Computed values

- SrCa5Se6 in C2/m, As substituting for Se (site 1 of 2), 1 in 18: LDA (remark: doubtful: the moment doesn't fit the electron count, so bands are partly filled on this k-mesh) computed widest gap in the density of states around E_F 1.463 eV, computed HOMO-LUMO energy gap ΔE_HL 0.000 eV
- NbCl3Br in C2/m, neutral Cu interstitial, 30-atom cell: HSE06+D3(BJ) computed widest gap in the density of states around E_F 1.176 eV, computed HOMO-LUMO energy gap ΔE_HL 1.176 eV, total spin moment per cell 1 Bohr magnetons, largest local spin magnetic moment μ_spin 0.325 Bohr magnetons
- Sr2Sb2O2S3 in C2/m: TASK computed widest gap in the density of states around E_F 1.843 eV, computed HOMO-LUMO energy gap ΔE_HL 1.843 eV [experiment: Sr2Sb2O2S3 (P21/c): band gap = 2.44 eV (powder, diffuse reflectance)]
- orthorhombic Zr3Ge2SiN8 in #44: TM computed widest gap in the density of states around E_F 1.130 eV, computed HOMO-LUMO energy gap ΔE_HL 1.130 eV
- trigonal AgGaP2Se6 in #163, substitutional Sn on the Ga site, 1 in 4: HSE06+D3(BJ) computed widest gap in the density of states around E_F 0.664 eV, computed HOMO-LUMO energy gap ΔE_HL 0.000 eV [experiment: undoped AgGaP2Se6 (β, trigonal): band gap = 1.91 eV]
- rhombohedral GeSi11 in #146, neutral Si-on-Ge antisite, 48-atom cell: GW (G₀W₀@HSE06) computed widest gap in the density of states around E_F 1.042 eV, computed HOMO-LUMO energy gap ΔE_HL 1.042 eV
- rhombohedral Mg2RhBiO6 in #146, neutral Mg self-interstitial, 40-atom cell: PBEsol computed widest gap in the density of states around E_F 1.056 eV, computed HOMO-LUMO energy gap ΔE_HL 0.000 eV
- ilmenite-type zinc metagermanate in #148, substitutional Ta on the Zn site, 25% Ta: HSE06 computed widest gap in the density of states around E_F 1.596 eV, computed HOMO-LUMO energy gap ΔE_HL 0.000 eV
- Li2SnI4 in P-1, neutral I vacancy (5-fold site), 35-atom cell: HSE06 (remark: doubtful) computed widest gap in the density of states around E_F 0.861 eV
- tetragonal Sc2InAl2N5 in #107: r²SCAN computed widest gap in the density of states around E_F 1.086 eV, computed HOMO-LUMO energy gap ΔE_HL 1.086 eV
- tetragonal Mg3Hg2Se5 in #119, substitutional P on the Se site (next to 4 Hg), 1 in 25: OFR2 computed widest gap in the density of states around E_F 0.741 eV, computed HOMO-LUMO energy gap ΔE_HL 0.000 eV
- orthorhombic Ba2CuF6 in #64: HSE06 (remark: doubtful) computed widest gap in the density of states around E_F 4.753 eV
- CdHgZn2Te4 in Amm2, neutral Cd vacancy, 32-atom cell: r²SCAN (remark: doubtful: the moment doesn't fit the electron count, so bands are partly filled on this k-mesh) computed widest gap in the density of states around E_F 0.726 eV, computed HOMO-LUMO energy gap ΔE_HL 0.000 eV
- monoclinic CdZn5SSe5 in #8, neutral vacant Zn site (site 4 of 5), 36-atom cell: LDA computed widest gap in the density of states around E_F 1.047 eV, computed HOMO-LUMO energy gap ΔE_HL 0.000 eV
- BaNiO3 in P63mc, Co substituting for Ni, 1 in 6: N12 computed widest gap in the density of states around E_F 0.837 eV, computed HOMO-LUMO energy gap ΔE_HL 0.000 eV
- monoclinic MgGaAlO4 in #12, neutral vacant Al site, 42-atom cell: r2SCANh computed widest gap in the density of states around E_F 3.689 eV, computed HOMO-LUMO energy gap ΔE_HL 0.513 eV, total spin moment per cell 3 Bohr magnetons, largest local spin magnetic moment μ_spin 0.738 Bohr magnetons